Calculated properties

Calculations on MgSTe₄Zn₄ (I4̄, no. 82) with HSE06 yield a theoretical density of 4.952 g/cm3, a mean nearest-neighbour (NN) spacing of 2.536 angstrom, a unit-cell parameter a of 9.573 angstrom, a cell length c of 6.062 angstrom and an average distance from the Mg site to its 4 nearest neighbors of 2.761 angstrom.
Calculations on Au2Al2S3Se (C2) with r²SCAN yield a theoretical density of 5.911 g/cm3, a mean nearest-neighbour (NN) spacing of 2.312 angstrom, a unit-cell parameter a of 11.83 angstrom, a unit-cell edge length b of 5.815 angstrom, a cell length c of 5.837 angstrom and a β (conventional cell) of 119.3 °.
With r²SCAN, we obtain for Hf3NiN (Cmcm) a theoretical density of 13.06 g/cm3, a mean nearest-neighbour (NN) spacing of 2.329 angstrom, a unit-cell parameter a of 3.262 angstrom, a unit-cell edge length b of 10.96 angstrom, a cell length c of 8.654 angstrom and an average distance from the Hf site to its 2 nearest neighbors of 2.258 angstrom.
Calculations on As₂Cl₂SeTe (P1̄, no. 2) with rVV10 yield a theoretical density of 4.393 g/cm3, a mean nearest-neighbour (NN) spacing of 2.701 angstrom, a unit-cell parameter a of 6.708 angstrom, a unit-cell edge length b of 7.712 angstrom, a cell length c of 7.720 angstrom and an average distance from Se to its 3 nearest neighbors of 2.612 angstrom.
With r²SCAN, we obtain for SSe₂Sn₂TeZn₂ (Pmm2, no. 25) a theoretical density of 6.045 g/cm3, a mean nearest-neighbour (NN) spacing of 2.788 angstrom, a unit-cell parameter a of 3.998 angstrom, a unit-cell edge length b of 5.899 angstrom, a cell length c of 7.988 angstrom and an average distance from the Zn site to its 6 nearest neighbors of 2.868 angstrom.
Calculations on AlCo₃Ti₂ (P4/mmm, no. 123) with PBEsol yield a theoretical density of 6.732 g/cm3, a mean nearest-neighbour (NN) spacing of 2.508 angstrom, a unit-cell parameter a of 2.911 angstrom, a cell length c of 8.720 angstrom and an average distance from the Co site to its 8 nearest neighbors of 2.520 angstrom.
Calculations on AlBrHgTe (P3m1, no. 156) with PBEsol yield a theoretical density of 5.419 g/cm3, a mean nearest-neighbour (NN) spacing of 2.716 angstrom, a unit-cell parameter a of 4.059 angstrom, a cell length c of 9.343 angstrom and an average distance from the Te site to its 3 nearest neighbors of 2.657 angstrom.
Calculations on CsYS2 (R-3m) with r²SCAN yield a theoretical density of 4.071 g/cm3, a mean nearest-neighbour (NN) spacing of 2.955 angstrom, a unit-cell parameter a of 4.088 angstrom, a cell length c of 24.18 angstrom and an average distance from the Y site to its 6 nearest neighbors of 2.778 angstrom.
Calculations on Cu₂In₂SSeTe₂ (C2, no. 5) with r²SCAN yield a theoretical density of 5.675 g/cm3, a mean nearest-neighbour (NN) spacing of 2.453 angstrom, a unit-cell parameter a of 13.31 angstrom, a unit-cell edge length b of 5.942 angstrom, a cell length c of 5.982 angstrom and a β (conventional cell) of 116.6 °.
Calculations on PtTi₅ (Cmmm, no. 65) with PBEsol yield a theoretical density of 7.545 g/cm3, a mean nearest-neighbour (NN) spacing of 2.705 angstrom, a unit-cell parameter a of 4.289 angstrom, a unit-cell edge length b of 13.48 angstrom, a cell length c of 3.306 angstrom and a d_avg (Ti site to first-shell neighbours) of 2.917 angstrom.
Calculations on BiCaMgPSr (Cmc2₁, no. 36) with r²SCAN yield a theoretical density of 4.428 g/cm3, a mean nearest-neighbour (NN) spacing of 2.819 angstrom, a unit-cell parameter a of 4.463 angstrom, a unit-cell edge length b of 16.89 angstrom, a cell length c of 7.799 angstrom and an average distance from Bi to its 8 nearest neighbors of 3.246 angstrom.
Calculations on As₂BaNiPt (I4̄m2, no. 119) with r²SCAN yield a theoretical density of 8.338 g/cm3, a mean nearest-neighbour (NN) spacing of 2.652 angstrom, a unit-cell parameter a of 4.245 angstrom, a cell length c of 11.96 angstrom and an average distance from the Pt site to its 4 nearest neighbors of 2.442 angstrom.
Calculations on F₆GaLiNa₂ (Fm3̄m, no. 225) with r²SCAN yield a theoretical density of 3.510 g/cm3, a mean nearest-neighbour (NN) spacing of 2.049 angstrom, a unit-cell parameter a of 7.650 angstrom and an average distance from the Na site to its 12 nearest neighbors of 2.705 angstrom.
With r2SCAN+D3(BJ), we obtain for CMoSe₂Ta (P3m1, no. 156) a theoretical density of 8.907 g/cm3, a mean nearest-neighbour (NN) spacing of 2.358 angstrom, a unit-cell parameter a of 3.289 angstrom, a cell length c of 8.895 angstrom and an average distance from the Mo site to its 3 nearest neighbors of 2.195 angstrom.
With r²SCAN, we obtain for Co₂FeNiZr₂ (C2/m, no. 12) a theoretical density of 8.085 g/cm3, a mean nearest-neighbour (NN) spacing of 2.569 angstrom, a unit-cell parameter a of 8.339 angstrom, a unit-cell edge length b of 4.905 angstrom, a cell length c of 4.986 angstrom and a β (conventional cell) of 123.3 °.
With r²SCAN, we obtain for Cu₂PdSr (R3̄m, no. 166) a theoretical density of 6.484 g/cm3, a mean nearest-neighbour (NN) spacing of 2.614 angstrom, a unit-cell parameter a of 4.309 angstrom, a cell length c of 15.34 angstrom and an average distance from the Pd site to its 6 nearest neighbors of 2.514 angstrom.
Calculations on Bi2In2S3O3 (P1) with r²SCAN yield a theoretical density of 6.362 g/cm3, a mean nearest-neighbour (NN) spacing of 2.264 angstrom, a unit-cell parameter a of 6.277 angstrom, a unit-cell edge length b of 6.362 angstrom, a cell length c of 6.657 angstrom and an average distance from O to its 4 nearest neighbors of 2.447 angstrom.
With r²SCAN, we obtain for Nb₂Si₂TiZr (P4mm, no. 99) a theoretical density of 6.067 g/cm3, a mean nearest-neighbour (NN) spacing of 2.694 angstrom, a unit-cell parameter a of 3.774 angstrom, a cell length c of 7.321 angstrom and an average distance from the Nb site to its 8 nearest neighbors of 2.695 angstrom.
With r²SCAN, we obtain for HfTa2WC4 (Pmm2) a theoretical density of 14.32 g/cm3, a mean nearest-neighbour (NN) spacing of 2.218 angstrom, a unit-cell parameter a of 3.162 angstrom, a unit-cell edge length b of 4.476 angstrom, a cell length c of 6.327 angstrom and an average distance from the W site to its 6 nearest neighbors of 2.237 angstrom.
Calculations on Ba4SbICl4 (Cm) with r²SCAN yield a theoretical density of 4.004 g/cm3, a mean nearest-neighbour (NN) spacing of 3.200 angstrom, a unit-cell parameter a of 19.15 angstrom, a unit-cell edge length b of 4.932 angstrom, a cell length c of 8.257 angstrom and a β (conventional cell) of 91.55 °.
Calculations on Ti3Mo2Ni (P4/mmm) with r²SCAN yield a theoretical density of 7.295 g/cm3, a mean nearest-neighbour (NN) spacing of 2.677 angstrom, a unit-cell parameter a of 3.125 angstrom, a cell length c of 9.191 angstrom and an average distance from the Ni site to its 14 nearest neighbors of 2.841 angstrom.
With HSE06, we obtain for Cs₂S₂Te (Cmc2₁, no. 36) a theoretical density of 3.997 g/cm3, a mean nearest-neighbour (NN) spacing of 2.876 angstrom, a unit-cell parameter a of 7.982 angstrom, a unit-cell edge length b of 11.41 angstrom, a cell length c of 8.346 angstrom and an average distance from the Cs site to its 9 nearest neighbors of 3.788 angstrom. When it is measured, a = 7.834, b = 11.267, c = 8.23 Å (on the paper's own axes).
Calculations on Ge₂SSe₃ (P1̄, no. 2) with r2SCAN+rVV10 yield a theoretical density of 5.054 g/cm3, a mean nearest-neighbour (NN) spacing of 2.483 angstrom, a unit-cell parameter a of 6.574 angstrom, a unit-cell edge length b of 7.093 angstrom, a cell length c of 7.094 angstrom and an average distance from the Ge site to its 6 nearest neighbors of 2.517 angstrom.
Calculations on Ir₃Nb₂Pt₃ (Fmmm, no. 69) with r²SCAN yield a theoretical density of 18.38 g/cm3, a mean nearest-neighbour (NN) spacing of 2.765 angstrom, a unit-cell parameter a of 7.763 angstrom, a unit-cell edge length b of 7.879 angstrom, a cell length c of 7.961 angstrom and an average distance from Ir to its 12 nearest neighbors of 2.782 angstrom.